* PbGeCO6 (P2): HSE06 calculated bandgap 2.5 eV
* In2AlN3 (P3m1), -2% (0001) biaxial strain: PBEsol+D3 (remark: doubtful: the gap is so narrow that the bands may be inverted) directionally averaged hole effective mass (harmonic mean) 0.209 m_e
* In2GaAlO6 (R3), +1% (11-20) biaxial strain: PBEsol volume per atom 11 Å3/atom
* IrNiSi2 (Pmn21): PBEsol near-Fermi-level density of states (DOS, window half-width ≈ 0.2 eV) 0.174 states/eV per atom
* sodium hydride (Fm-3m), -0.75% (001) biaxial strain: PBEsol frequency of the lowest Γ-point optical mode (negative values denote imaginary frequencies) 501.0 1/cm, orientationally averaged electronic relative permittivity ε_r,∞ 3.262, n_avg (long-wavelength limit, mean over directions) 1.806, birefringence n_∥ − n_⊥ relative to the optic axis 0.008 [measured: unstrained NaH (Fm-3m): refractive index 1.47 (at 589 nm, 298 K)]
* hexagonal InGaO3 (P63/mmc), at 6 GPa: PBE directionally averaged hole effective mass (harmonic mean) 1.524 m_e
* hafnium germanate (P-4m2): RPBE (remark: doubtful) directionally averaged hole effective mass (harmonic mean) 1.679 m_e
* MgMnSi2O6 (C2/c): PBE+U maximum local spin moment 4.640 Bohr magnetons
* PtNiTe2 (R3m): LDA near-Fermi-level density of states (DOS, window half-width ≈ 0.2 eV) 0.508 states/eV per atom, Fermi-surface average of v_F 6.949 10⁵ m/s
* SrHCl (P63/mmc): r2SCAN (remark: without LO-TO splitting) ω_max(Γ) 1026 1/cm
* RuIrGeSi (P4mm): PBEsol (remark: without LO-TO splitting) ω_max(Γ) 396 1/cm
* rhombohedral perovskite lanthanum aluminate: optB88-vdW calculated bandgap 3.9 eV [measured: band gap 5.6 eV (perovskite)]
* Ga5YN6 (P3m1): PBE static dielectric constant 12
* Cd2SeTe (P-4m2), under biaxial strain of -2.4% in the (001) plane, other dimensions fixed: PBEsol calculated bandgap 0.5 eV
* aluminum fluoride (Pm-3m), +3% [001] uniaxial strain: PBE volume per atom 12 Å3/atom [measured: unstrained AlF3 (R-3c): volume 10.92 Å³/atom (diffraction)]
* TaWAl10 (P312): PBE formation energy -0.2 eV atom⁻¹
* Sr2CaO3 (P-3m1): rigid-ion Morse (force field) frequency of the lowest Γ-point optical mode (negative values denote imaginary frequencies) 110.4 1/cm
* sodium sulfide (P42/mnm): PBEsol+D3(BJ) (remark: doubtful) directionally averaged hole effective mass (harmonic mean) 0.982 m_e
* Ge9Sn (R3m): GFN1-xTB (tight binding) frequency of the lowest Γ-point optical mode (negative values denote imaginary frequencies) 30.55 1/cm
* CsCl-type AuCd, +1.6% (001) biaxial strain: revPBE frequency of the lowest Γ-point optical mode (negative values denote imaginary frequencies) 113.8 1/cm
* Ag3Cu3AlSn (Pm), +3.6% biaxial strain in the (001) plane: MACE-MPA-0 (machine-learned potential) E_strain 7.501 meV atom⁻¹, mean in-plane stress (negative in compression) 2.421 GPa
* half-Heusler yttrium palladium bismuthide (F-43m), +1% [110] uniaxial strain: PBE crystallographic density D_x 8.808 g/cm^3, average nearest-neighbor distance ⟨d_NN⟩ 2.906 Å, shortest bond length from Bi to its first coordination sphere 2.906 Å, longest center-to-vertex distance in the Bi coordination polyhedron 2.923 Å, average strain perpendicular to the loading direction -0.286 %
* AlBN2 (Amm2): HSE06@PBE calculated minimum direct band gap 4.538 eV
* MnCoSb4 (P2/m): MACE-MPA-0 (machine-learned potential) isotropic shear modulus μ (Hill approximation) 45.16 GPa, E_VRH 107.2 GPa